When Bi2RuZr6 (P31m) is calculated with r2SCAN, the density of states within about 0.4 eV of the Fermi level is 0.855 states/eV per atom. We ran r2SCAN+D4 on B substituting for Zn (site 2 of 3) in CdZnSSe (Pmm2) (1 in 6) (remark: doubtful: the moment doesn't fit the electron count, so bands are partly filled on this k-mesh) and found that its theoretical widest gap near the Fermi level is 1.029 eV and its theoretical gap between filled and empty levels is 0.000 eV. As measured, Cd0.5Zn0.5S0.5Se0.5 (wurtzite, P63mc) has a band gap of 2.43 eV (film, 300 K, optical transmission). We ran HSE12s on GdScO3 (P21/m) and found that its largest spin moment on one atom is 6.949 μB. When Bi substituting for Mo in MoAl5 (R-3c) (1 in 8) is calculated with rev-vdW-DF2, the density of states within about 0.4 eV of the Fermi level is 0.359 states/eV per atom. When a (110)-oriented surface of Ni5Pt4 (C2/m) (slab thickness = 13.3 Å) is calculated with PBEsol, the density of states within about 0.2 eV of the Fermi level is 1.577 states/eV per atom, the spin polarisation near the Fermi level is -58.38 % and the largest spin moment on one atom is 0.845 μB. We ran PBEsol on a (110)-oriented surface of L21 Cu2GdIn (slab thickness = 4.6 Å) and found that its surface energy is 1.24 J/m². When a neutral ruthenium-on-hafnium antisite (Ru_Hf) (8-fold site) in FeHf3Ru4 (P4/mmm) (32 atoms per supercell) is calculated with r2SCAN, the mean outward shift of the defect site's first shell of neighbours is -0.008 Å and the largest shift of a host atom is 0.090 Å. When Co4Pd (P-3m1) is calculated with r2SCAN, the transverse speed of sound in a polycrystal is 2.925 km/s and the elastic Debye temperature is 429.8 K. We ran HSE06 on a (010)-oriented surface of IrSi2Ti2 (C2/m) (slab thickness = 7.7 Å) (remark: doubtful: it includes the strain energy of another functional's geometry) and found that its surface energy is 2.49 J/m². When Pb substituting for Cu in Cu2ZnBr4 (P-42m) (1 in 8) is calculated with r2SCAN, the lattice constant c is 5.756 Å, the mean distance from the doped site to its 4 nearest neighbours is 2.993 Å and the change in volume per atom is 7.015 %. When vanadium-site chromium (Cr_V) in MoTa2V3 (R-3m) (1 of 12 replaced) is calculated with SevenNet-l3i5 (machine-learned potential), the substitution energy is -0.22 eV. We ran r2SCAN on CsCu2Na2P2Rb (Pm) and found that its bulk modulus is 21 GPa.